Na2TiF6 (P-3m1): calculated and measured properties

Density: lab: 2.78 g/cm³ (hexagonal) | calculated: DFT-r2SCAN 2.89 g/cm³
Volume: lab: 13.93 Å³/atom (diffraction) | calculated: DFT-r2SCAN 13.29 Å³/atom